Compound	Symmetry	Case	Functional	Remark	Calculated Eg [eV]	measured
zinc-blende CuCl	F-43m	(110) surface, 5.8 Å film	GLLB-SC	doubtful: the cells may differ in a second way, such as a distortion that only some of them made, so their differences needn't come from the stated change	3.4	bulk CuCl (F-43m): band gap 3.4 eV (direct)
Ni2InSb	Pmn21	(100) surface, 3.8 Å film	AM05	-	0.0	-
L12 Fe3Ni(111) slab	-	4.0 Å film	vdW-DF	-	0.0	-
Ga3AlN4(010) slab	Cm	7.9 Å film	HSE06@PBE	-	3.2	Ga3AlN4 (alloy, P63mc): band gap 3.95 eV (film, 106 nm, 300 K, spectroscopic ellipsometry)
aluminium nitride(110) slab	F-43m	7.8 Å film	HSE03	-	3.2	bulk AlN (zinc blende, F-43m): band gap 5.34 eV (indirect)
MgNi2Sn	Fm-3m	-	revPBE	-	0.0	-
SnGeSb2Te5(010) slab	Cm	9.3 Å film	vdW-DF-cx	-	0.0	-
In2Al3As5(11-20) slab	R3m	4.1 Å film	PBEsol	-	1.7	-
Ge3Sn3N8	C2	-	PBE	-	0.4	-
magnesium silicon nitride	P3m1	-	HSE06+D3(BJ)	-	2.7	MgSiN2 (Pna21): band gap 5.6 eV (X-ray emission and absorption)
tungsten(IV) sulfide	P6_3/mmc	ultrathin sheet, 1 layer	LDA	-	1.9	WS2 (monolayer, P63/mmc): optical gap 2.01 eV (monolayer, 295 K, photoluminescence)
HgCd2S2Se	P3m1	(11-20) surface, 6.4 Å film	LDA	-	1.2	-
yttrium monoaluminate	R-3c	-	PBE	-	5.1	-
RuP	-	(100) film, about 8 Å thick, with Sb for the outermost P	PBEsol	-	0.0	-
α-cristobalite-like CO2	P41212	-	HSE06@PBE	-	9.1	-
AlBN2(11-20) slab	P3m1	7.1 Å film	r2SCAN	-	3.0	-